DFT results

Within r²SCAN, LiGaO2 [Pna21] is found to have a separation between the STH level and the top of the valence band of 1.92 eV and an EST(h⁺) of 0.56 eV. La2Sn2O7 [P21/c] was studied in HSE06, where its calculated electronic band gap equals 3.64 eV. When La2Sn2O7 (pyrochlore, Fd-3m) is measured, the band gap is 4.5 eV. Within r²SCAN, the Mo₆SmSe₄S₄(010) surface [P1] (remark: on the SmS side of (010), next to Mo, S and Sm) is found to have an energy barrier for dissociating gaseous N₂ on the surface (r²SCAN) of 4.50 eV, a N₂ dissociated-state energy with the fragments next to each other (r2SCAN meta-GGA) of 3.13 eV and a N₂ dissociation TS energy (r2SCAN) of 4.503 eV. In₂O₅Te [P2₁/c] was studied in r²SCAN, where its bulk elastic modulus equals 76 GPa. Within r2SCAN+rVV10, the (100) surface of CaZr3N4 [I4/mmm] is found to have a surface energy γ of 1.51 J m-2. Within r²SCAN, the LuAP(101̄0) surface [P6₃cm] is found to have a surface energy γ of 1.24 J m-2. zinc metagermanate ilmenite was studied in HSE06, where its enthalpy of formation equals -1.64 eV/atom. Mo₇W₂₄Zr [Fm3̄m] was studied in r²SCAN, where its mass density equals 16.80 g/cc, its energy relative to competing phases equals 17 meV per atom, its E_coh equals 7.38 eV/atom and its DOS(EF) equals 0.31 per eV per atom. Ag₆GeO₈S [I4₁/amd] was studied in HSE06, where its calculated electronic band gap equals 0.79 eV. Within r²SCAN, GaTcSi [P4/nmm] is found to have a G of 155 GPa and a Young's modulus of 371 GPa. Hg₁₇Mg₁₈GeS₃₆ [C2] was studied in r2SCANh, where its enthalpy of formation equals -0.94 eV/atom. Ga₄Co₄Ca₃ [I4̄3m] was studied in r²SCAN, where its elongation of the Wulff shape equals 1, its equilibrium crystal shape (ECS) flatness equals 1, its weighted surface energy γ̄ (Wulff shape) equals 1.30 J m-2, its formation energy of a 5 nm nanoparticle equals -0.107 eV/atom, its sphericity of the Wulff shape equals 0.99 and its A({100})/A_total from the Wulff construction equals 0.0 %. Cu₃YTe₃ [R3̄] was studied in HSE06, where its valence-band Nv*K* at the HSE06 level equals 0.9, its HSE06 hole effective mass along the lightest direction equals 0.24 m0, its largest eigenvalue of the HSE06 hole effective mass tensor equals 0.49 m0, its smallest HSE06 direct gap between the top two valence bands near the band edge equals 0.07 eV, its assured Nv*K* for holes (HSE06) equals 0.9 and its assured valence-band density of states effective mass at the HSE06 level equals 0.28 m0. molybdenum sesquisulfide [P2₁/m] was studied in r2SCAN+rVV10, where its mass density equals 5.81 g/cc, its energy relative to competing phases equals 51 meV per atom, its E_coh equals 5.09 eV/atom and its DOS(EF) equals 0.34 per eV per atom. In the lab, it shows a density of 5.91 g/cm³ (288 K). GaBiTeO₆ [P312] was studied in HSE06, where its calculated minimum direct energy gap equals 3.80 eV. In experiments on it, the band gap is 3.49 eV (298 K, UV-vis diffuse reflectance). Within r²SCAN, the Ti₂ZrN(101̄2) surface [P6₃/mmc] is found to have a work function of 3.71 eV. SnHgAg₂SeS₃ [Cm] was studied in r²SCAN, where its cell volume per atom equals 25.5 Å³/atom. Cd₂TeSe [P4̄m2] was studied in r²SCAN, where its hydrogenic donor ionization energy ED equals 11.3 meV, its hydrogenic donor radius equals 60.0 Å and its static dielectric constant for point-charge screening equals 10.6. nickel hexacyanoplatinate [Fm3̄m] was studied in r²SCAN, where its magnetization M equals 0.00 μ_B/atom. The (111) surface of NaIn [Fd-3m] was studied in r²SCAN, where its work function equals 2.57 eV. Within r²SCAN, Cd3(BO3)(PO4) [Pna21] is found to have a magnetization M of 0.00 μ_B/atom. calcium chromate [I4₁/amd] was studied in a search for surface states (r2SCAN), where its calculated extent of unoccupied surface states into the band gap equals 0.01 eV, its calculated intrusion of filled surface bands into the bulk gap equals 0.20 eV and its calculated part of the energy gap Eg taken up by surface states equals 0.21 eV. Within r²SCAN, the (130) surface of BiSc6S4 [Cmcm] is found to have an adsorption energy of the undissociated H₂ molecule with the r²SCAN meta-GGA of -0.20 eV. Within r2SCAN+rVV10, ilmenite-type MnZnO₃ is found to have a cell volume per atom of 9.6 Å³/atom.